{"formula": "Eu2TeBr2", "sg": "R-3m, rhombohedral", "xc": "HSE06", "calculated band gap [eV]": 2.12}
{"formula": "Ca3Pd4Al4", "sg": "Immm", "xc": "r2SCAN", "calculated band gap [eV]": 0.00}
{"formula": "CaLa2In3", "sg": "P-3m1", "xc": "r2SCAN", "calculated band gap [eV]": 0.00}
{"formula": "CrSiTe3", "sg": "R-3", "xc": "HSE06", "calculated band gap [eV]": 0.92, "experiment": "band gap = 0.4 eV (layered rhombohedral R-3, single crystal, 300 K, UV-visible absorption)"}
{"formula": "Na2TlCeBr6", "sg": "R3, rhombohedral", "xc": "HSE06", "calculated band gap [eV]": 4.56}
{"formula": "Rb2TlIrO4", "sg": "I-4m2, tetragonal", "xc": "HSE06", "calculated band gap [eV]": 1.26}
{"formula": "NaPuMo2O8", "sg": "I-4, tetragonal", "xc": "HSE06", "calculated band gap [eV]": 2.40}
{"formula": "SrAu2(SO4)4", "sg": "C2/m, monoclinic", "xc": "HSE06", "calculated band gap [eV]": 3.60}
{"formula": "UO(AsO4)", "sg": "C2/c, monoclinic", "xc": "HSE06", "calculated band gap [eV]": 3.75}
{"formula": "Sr4N2IF", "sg": "R-3m", "xc": "HSE06", "calculated band gap [eV]": 2.56}
{"formula": "GaCrO3", "sg": "C2/c", "xc": "HSE06", "calculated band gap [eV]": 4.65}
{"formula": "MnPuO4(OH)2", "sg": "Cm, monoclinic", "xc": "HSE06", "calculated band gap [eV]": 1.78}
{"formula": "LaAg5S4", "sg": "C2/m, monoclinic", "xc": "HSE06", "calculated band gap [eV]": 1.11}
{"formula": "Na2CoPdO4", "sg": "P2/m", "xc": "HSE06", "calculated band gap [eV]": 1.57}
{"formula": "Bi2MgHfO6", "sg": "P21/c, monoclinic", "xc": "r2SCAN", "calculated band gap [eV]": 3.44}
{"formula": "2H-La2Co7", "xc": "r2SCAN", "calculated band gap [eV]": 0.00}
{"formula": "NbMn2Pt3", "sg": "P4/mmm, tetragonal", "xc": "r2SCAN", "calculated band gap [eV]": 0.00}
{"formula": "Al2S3", "sg": "Cc, monoclinic", "xc": "HSE06", "calculated band gap [eV]": 3.62, "experiment": "Al2S3 (α, P61): band gap = 4.1 eV (300 K)"}
{"formula": "NbFeP", "sg": "P21/m, monoclinic", "xc": "HSE06", "calculated band gap [eV]": 0.00}
{"formula": "Cs2HgZn3F12", "sg": "C2/m, monoclinic", "xc": "HSE06", "calculated band gap [eV]": 0.00}
{"formula": "Sr4P", "sg": "Pm-3m, cubic", "xc": "r2SCAN+rVV10", "calculated band gap [eV]": 0.00}
{"formula": "KMnNpCl6", "sg": "P-31c", "xc": "HSE06", "calculated band gap [eV]": 3.76}
{"formula": "C13H10CdFNO5", "sg": "P-1, triclinic", "xc": "HSE06", "calculated band gap [eV]": 4.33}
{"formula": "Sr2Au4Al3Ge", "sg": "P-4m2, tetragonal", "xc": "r2SCAN", "calculated band gap [eV]": 0.00}
{"formula": "Lu2PdO4", "sg": "Cmce, orthorhombic", "xc": "HSE06", "calculated band gap [eV]": 2.08}
{"formula": "Cs2K2RuO4", "sg": "C2/m, monoclinic", "xc": "HSE06", "calculated band gap [eV]": 1.97}
{"formula": "CaIn2O4", "sg": "Pnma, orthorhombic", "xc": "HSE06", "calculated band gap [eV]": 3.53, "experiment": "band gap = 3.88 eV (orthorhombic, powder, diffuse reflectance)"}
{"formula": "RbK2AlAs2", "sg": "Ibam, orthorhombic", "xc": "HSE06", "calculated band gap [eV]": 1.11}
{"formula": "Sr3TiIrO7", "sg": "I4mm, tetragonal", "xc": "HSE06", "calculated band gap [eV]": 0.00}
{"formula": "Ca2GdMoO6", "sg": "P21/c, monoclinic", "xc": "r2SCAN+U", "calculated band gap [eV]": 0.75}
{"formula": "YbY2Te3", "sg": "P-3m1, trigonal", "xc": "HSE06", "calculated band gap [eV]": 0.00}
{"formula": "BiMgO3", "sg": "P21/c", "xc": "HSE06", "calculated band gap [eV]": 2.36}